DFT-r2SCAN gives Pt8As (space group No. 139) a volume of 15.4 Å³/atom.

DFT-r2SCAN predicts that Ca2PdZn (space group No. 123) has a volume of 22.8 Å³/atom.

DFT-r2SCAN gives GdPd2Si (space group Pnma) a volume of 17.8 Å³/atom.

r²SCAN+rVV10 predicts that KScPuBr6 (space group No. 163) has a volume of 34.6 Å³/atom.

DFT-r2SCAN predicts that CdTi4ON2 (space group No. 187) has a volume of 11.9 Å³/atom.

DFT-r2SCAN predicts that SrMg2IrZn (space group No. 123) has a volume of 24.4 Å³/atom.

r²SCAN+rVV10 gives C30H38S12 (space group No. 2) a volume of 10.5 Å³/atom. In the lab, C30H38S12 (P-1) shows a volume of 11.32 Å³/atom (294 K, diffraction).

DFT-r2SCAN predicts that CaMnP2 (space group Pnma) has a volume of 19.1 Å³/atom.

DFT-r2SCAN gives kuznetsovite (Hg3(AsO4)Cl) a volume of 16.8 Å³/atom. When Hg3(AsO4)Cl (P213) is measured, the volume is 16.45 Å³/atom (diffraction).

r²SCAN+rVV10 predicts that CuPdTe4 (space group P2/m) has a volume of 26.3 Å³/atom.

DFT-r2SCAN predicts that VCoB (space group No. 51) has a volume of 9.4 Å³/atom.

r²SCAN+rVV10 predicts that C9H17NO6 (space group No. 4) has a volume of 7.7 Å³/atom. In experiments on C9H17NO6 (P21), the volume is 8.29 Å³/atom (293 K, diffraction).

DFT-r2SCAN gives Y3Mg2Pt3In (space group Amm2) a volume of 21.4 Å³/atom.

DFT-r2SCAN predicts that ordered Cs1.5Na0.5TcO4 (space group No. 12) has a volume of 20.2 Å³/atom.

DFT-r2SCAN predicts that Am2SnS5 (space group No. 55) has a volume of 21.4 Å³/atom.

DFT-r2SCAN gives CaNiAlSi2 (space group No. 119) a volume of 16.4 Å³/atom.

r²SCAN+rVV10 predicts that YMnInTe3 (space group No. 62) has a volume of 31.4 Å³/atom.

DFT-r2SCAN gives ordered Sr1.5Ca3.5Zn2 (space group No. 12) a volume of 35.5 Å³/atom.

DFT-r2SCAN predicts that WMnCo (space group Imma) has a volume of 12.5 Å³/atom.

DFT-r2SCAN gives Y2Si (space group No. 189) a volume of 25.4 Å³/atom.

r²SCAN+U gives Ca5Cr3O12Cl (space group P63) a volume of 14.3 Å³/atom.

DFT-r2SCAN predicts that Mg3VRh4 (space group No. 123) has a volume of 14.4 Å³/atom.

DFT-r2SCAN predicts that BaPt4As6 (space group No. 15) has a volume of 20.1 Å³/atom.

r²SCAN+rVV10 gives Rb3AuBr6 (space group Immm) a volume of 34.7 Å³/atom.

DFT-r2SCAN gives Ag3Bi (space group Pmmn) a volume of 20.6 Å³/atom.

DFT-r2SCAN gives Sc4Hf2Sn3C3 (space group C2/c) a volume of 17.9 Å³/atom.

r²SCAN+U predicts that V3(P2O7)2 (space group No. 14) has a volume of 11.8 Å³/atom.

r²SCAN+rVV10 gives ordered GeI0.5Cl1.5 (space group No. 12) a volume of 30.0 Å³/atom.

DFT-r2SCAN predicts that Pd12Au3Sn (space group No. 123) has a volume of 15.6 Å³/atom.

r²SCAN+rVV10 predicts that ordered Na0.5Li0.5AcTe2 (space group No. 10) has a volume of 35.0 Å³/atom.

r²SCAN+rVV10 predicts that RbAuSb (space group No. 74) has a volume of 32.2 Å³/atom.

r²SCAN+rVV10 predicts that Cs2KLuSb2 (space group No. 72) has a volume of 43.5 Å³/atom.